Simulation summary

At the r²SCAN level, Ca6Pd3Cu (P2_1/m) shows a cell volume per atom of 27.3 Å^3/atom.
At the r²SCAN level, Co3Ir (Pm-3m) shows a cell volume per atom of 12.1 Å^3/atom.
According to r²SCAN+rVV10, CsSnBi (P6_3mc) has a cell volume per atom of 42.7 Å^3/atom.
According to r²SCAN, Sr3Pd4Ge4 (Immm) has a cell volume per atom of 22.0 Å^3/atom.
According to r²SCAN+U, Cs2Cu3CrF12 (R-3m) has a cell volume per atom of 15.6 Å^3/atom.
At the r²SCAN+rVV10 level, La6PtBi2 (P-62m) shows a cell volume per atom of 32.3 Å^3/atom.
According to r²SCAN, Mg2AgAu4Zn (P4/mmm) has a cell volume per atom of 16.9 Å^3/atom.
According to r²SCAN, Mg2AuN (R-3m) has a cell volume per atom of 14.4 Å^3/atom.
According to r²SCAN, NaMnVS3 (P-1) has a cell volume per atom of 19.0 Å^3/atom.
At the r²SCAN level, BaAlF5 (barium aluminum pentafluoride) (P2_1/c) shows a cell volume per atom of 13.5 Å^3/atom. In experiments on it, the volume is 13.59 Å³/atom (diffraction).
At the r²SCAN level, TaFeRh6 (P4/mmm) shows a cell volume per atom of 14.0 Å^3/atom.
At the r²SCAN level, YMg2Zn4 (Immm) shows a cell volume per atom of 19.0 Å^3/atom.
At the r²SCAN+rVV10 level, RbPdTe (C2/m) shows a cell volume per atom of 32.3 Å^3/atom.
According to r²SCAN, Ca3Pt8Cu (R3m) has a cell volume per atom of 18.1 Å^3/atom.
At the r²SCAN level, Ca2AuIn3 (Pmm2) shows a cell volume per atom of 25.5 Å^3/atom.
At the r²SCAN level, SrAgGaF6 (P-31c) shows a cell volume per atom of 14.6 Å^3/atom.
According to r²SCAN, Eu2H3I (P-3m1) has a cell volume per atom of 18.5 Å^3/atom.
According to r²SCAN, Y4ZnPSe2 (P2/m) has a cell volume per atom of 24.0 Å^3/atom.
At the r²SCAN level, CeNiZn2 (Cmcm) shows a cell volume per atom of 17.4 Å^3/atom.
According to r²SCAN, Rb2TlGaF6 (Fm-3m) has a cell volume per atom of 18.3 Å^3/atom.
According to r²SCAN, ScMnRhSi2 (I-4m2) has a cell volume per atom of 15.4 Å^3/atom.
At the r²SCAN level, Ca2Pt2Zn (Immm) shows a cell volume per atom of 20.9 Å^3/atom.
At the r²SCAN level, Eu3Ta2N6 (I4/mmm) shows a cell volume per atom of 14.5 Å^3/atom.
At the r²SCAN+U level, K2CoSiO4 (Pca2_1) shows a cell volume per atom of 14.5 Å^3/atom.